At the r²SCAN+D3(BJ) level, CdSn2MgO4 in Pmm2 (at 6 GPa) shows a lattice constant a of 5.352 Å, a lattice constant b of 5.434 Å, a lattice constant c of 4.023 Å, a density of 6.218 g/cm³, a mean distance to the nearest neighbour of 2.047 Å and a mean distance from the Mg site to its 4 nearest neighbours of 1.965 Å.
At the DFT-LDA level, an isolated sheet of GaTe (biaxial strain ε∥ = +2.4%) shows an energy relative to the unstrained cell of 9.270 meV/atom and a mean in-plane stress, positive in tension of 1.747 N/m.
At the GGA-PBE level, Si3GeP4SeO in P1 shows an energy of formation of -0.43 eV/atom.
According to PBE+D3(BJ), hexagonal NbWS2Se2 in P-6m2 (2 GPa) has a lattice constant a of 3.251 Å, a lattice constant c of 12.13 Å, a density of 7.459 g/cm³, a mean distance to the nearest neighbour of 2.491 Å, a shortest distance from S to its first shell of neighbours of 2.426 Å and a longest distance from S to its first shell of neighbours of 2.426 Å.
At the PET-OMAD-S (machine-learned potential) level, tetragonal Ca2CdZnS4 in P4/mmm shows an energy of formation of -1.31 eV/atom.
At the rev-vdW-DF2 level, SnGeO2 in Pnma shows a volume of 16.6 Å³/atom.
According to GGA-PBE, monoclinic Cr2F5 in C2/c (uniaxial strain ∥ [010]: -0.75%) has a volume of 13.2 Å³/atom. As measured, unstrained Cr2F5 (C2/c) has a volume of 12.85 Å³/atom (diffraction).
At the HSE03 level, Fe3O4 in F-43m shows a net moment of 1.29 μB/atom. Experiment gives Fe3O4 (inverse spinel, Fd-3m) a saturation moment per atom of 0.57 μB (0 K, rounded value).